Calculated properties

formula & space group & case & experiment & method & remark & result \\
\hline
K$_3$NaTe$_2$O$_8$ & P$\bar{3}$m1 & - & - & GGA-PBEsol & doubtful & hole effective mass m$_h$* harmonically averaged over directions 2.970 m_e \\
PdAu$_4$ & C2/m & - & - & GGA-PBEsol & - & density of electronic states g(E) within roughly 0.2 eV on either side of the Fermi level 0.328 states/eV per atom \\
beta-Si3N4 & P63/m & Al substituting for Si, 1 in 12 & - & PET-OMat-S (machine-learned potential) & - & substitution energy E$_{sub}$ 0.88 eV \\
Ba4Se3S5 & P1 & - & - & WC & doubtful & hole effective mass m$_h$* harmonically averaged over directions 1.261 m_e \\
Li$_2$ClBr & P4/mmm & Ca dopant on a Li site (CaLi) (next to 2 Br and 4 Cl), 1-in-16 replacement & - & GGA-PBE & - & lattice parameter a 3.836 Å; length of lattice vector c 5.589 Å; average distance from the dopant site to its 6 nearest neighbors 2.818 Å; relative change in volume per atom 8.020 % \\
In$_2$Al$_3$Ga$_5$N$_{10}$ & Pm & - & - & WC & doubtful: it includes the strain energy of another functional's geometry & enthalpy of mixing ΔH$_{mix}$ from the R$\bar{3}$m end members InAl$_4$N$_5$ and InGa$_4$N$_5$ 15.82 meV atom⁻¹ \\
Cd$_3$SSe$_2$ & P$\bar{3}$m1 & neutral Se-on-S antisite (SeS), supercell size: 24 atoms, reference: pure elements & - & PBE+D3(BJ) & doubtful: it includes the strain energy of another functional's geometry & defect formation enthalpy ΔH$_f$ 0.37 eV \\
Na$_2$HgO$_2$ & - & (110)-oriented slab, thickness: approx. 7 Å & - & LAK & - & IP 5.11 eV \\
pyrite-type palladium diarsenide & - & Cu dopant on a Pd site (CuPd), 1-in-8 replacement & - & optB88-vdW & - & density of electronic states g(E) within roughly 0.4 eV on either side of the Fermi level 0.340 states/eV per atom \\
α-cristobalite SiO2 & P41212 & - & formation enthalpy -216.9 kcal/mol (α-cristobalite, 298 K) & r2SCAN meta-GGA & doubtful: it includes the strain energy of another functional's geometry & ΔE$_f$ -3.04 eV/atom \\
WK2Br5Cl & I4mm, No. 107 & - & - & r2SCAN meta-GGA & - & ρ 4.247 g cm⁻³; mean distance to the closest neighbouring atom 2.732 Å; lattice parameter a 7.376 Å; length of lattice vector c 10.02 Å; mean nearest-neighbor distance d$_{NN}$(Cl) 2.356 Å; mean nearest-neighbor distance d$_{NN}$(Br) 2.528 Å \\
TlAlSe$_2$ & I4/mcm & - & a = 8.131, c = 6.325 Å & GGA-PBEsol & - & ρ 6.419 g cm⁻³; mean distance to the closest neighbouring atom 2.609 Å; lattice parameter a 7.981 Å; length of lattice vector c 6.324 Å; average nearest-neighbor distance around Al (CN = 4) 2.424 Å \\
cubic Rb$_3$Bi & - & - & - & DFT-LDA & - & ΔE$_f$ -0.41 eV/atom \\
Hf$_5$SiN$_8$ & F$\bar{4}$3m & - & - & HSE06 hybrid DFT & - & calculated largest eigenvalue gap in the neighborhood of the Fermi level 2.109 eV; calculated E$_{LUMO}$ − E$_{HOMO}$ 2.109 eV \\
Cu$_3$Sn (100) surface & Pmmn & thickness t = 4.3 Å & - & GGA-PBE & - & E$_{surf}$ 0.85 J m⁻² \\
InAl2As3 & P3m1 & neutral In interstitial, 54-atom cell, from the pure elements & - & DFT-LDA & doubtful: it includes the strain energy of another functional's geometry & defect formation enthalpy ΔH$_f$ 3.00 eV \\
MoSeTe & R3m & - & - & MACE-MPA-0+D3(BJ) (machine-learned potential) & without LO-TO splitting & ω$_{max}$(Γ) 298 cm⁻¹ \\
W$_2$S$_3$Se & Cm & - & - & PBE+D3(BJ) & - & mean interlayer distance 6.136 Å \\
Sn$_2$SeTe & R$\bar{3}$m & - & - & GGA-PBEsol & - & ΔE$_f$ -0.36 eV/atom \\
VCr$_3$B$_3$C (010) surface & Amm2 & thickness t = 5.9 Å & - & DFT-LDA & doubtful: it includes the strain energy of another functional's geometry & E$_{surf}$ 4.35 J m⁻² \\
Ag$_2$In$_3$ (0001) surface & P$\bar{3}$m1 & thickness t = 11.7 Å & - & DFT-LDA & doubtful & density of electronic states g(E) within roughly 0.2 eV on either side of the Fermi level 0.488 states/eV per atom \\
Cd6S5Se & Cm & As substituting for S (site 5 of 5), 10% As & - & r2SCAN meta-GGA & - & lattice parameter a 22.06 Å; unit-cell parameter b 4.151 Å; length of lattice vector c 6.879 Å; average distance from the dopant site to its 4 nearest neighbors 2.601 Å; relative change in volume per atom 0.867 % \\
Bi$_2$MnAlO$_6$ & R3 & - & - & AM05 & doubtful & density of electronic states g(E) within roughly 0.4 eV on either side of the Fermi level 0.223 states/eV per atom; spin polarization around the Fermi energy 98.22 % \\
Al$_4$PSbAs$_2$ & I$\bar{4}$ & - & - & GGA-PBEsol & - & hole effective mass m$_h$* harmonically averaged over directions 0.245 m_e; G$_{Hill}$ 37.47 GPa; aggregate Young's modulus Y (VRH) 95.36 GPa; highest zone-center phonon frequency of the computed cell 390.2 cm⁻¹; enthalpy of mixing ΔH$_{mix}$ from the I$\bar{4}$2m end members Al$_4$PAs$_3$ and Al$_4$PSb$_3$ 17.81 meV atom⁻¹; Hill-averaged Poisson ratio 0.273 \\